{"formula": "Tl2Hg3Te4", "sg": "C2/c", "xc": "SCAN", "a [Å]": 12.944, "b [Å]": 7.341, "unit-cell parameter c [Å]": 14.231, "crystallographic angle β [°]": 118.02}
{"formula": "spinel CdIn2S4", "case": "single point on the r2SCAN geometry", "observed": "band gap = 2.2 eV (spinel, 298 K, indirect)", "xc": "B3LYP", "calculated band gap [eV]": 2.41}
{"formula": "Gd5Si3", "sg": "P6_3/mcm", "xc": "HSE06 hybrid DFT", "magnetization M [μB per atom]": 4.75}
{"formula": "NaOsO3", "sg": "Pnma", "xc": "r2SCAN0", "remark": "in its own antiferromagnetic order", "magnetization M [μB per atom]": 0.00}
{"formula": "D024 TiPd3", "sg": "P63/mmc", "observed": "TiPd3 (Pm-3m): volume = 13.94 Å³/atom (diffraction)", "xc": "HSE06+D3", "volume [Å³/atom]": 14.0}
{"formula": "hexagonal perovskite Ba5Nb4O15", "xc": "DFT (PBEsol)", "formation energy from the elements [eV/atom]": -3.03}
{"formula": "skutterudite RhAs3", "xc": "BEEF-vdW", "G_iso [GPa]": 68.8, "isotropic Young's modulus [GPa]": 169, "isotropic Poisson's ratio": 0.231, "C11 [GPa]": 202, "C12 [GPa]": 56.4, "C13 [GPa]": 56.4}
{"formula": "HfGeO4", "sg": "I4_1/a", "observed": "bulk modulus = 242 GPa", "xc": "PET-OMat, Reuss's bound at 300 K, on a structure that the potential relaxed and DFT didn't", "bulk modulus B [GPa]": 205}